Benchmark for U4Al7Si5 (I4/mmm)

Volume: calculated: r²SCAN 18.3 Å³/atom | expt.: 18.30 Å³/atom (293 K, diffraction)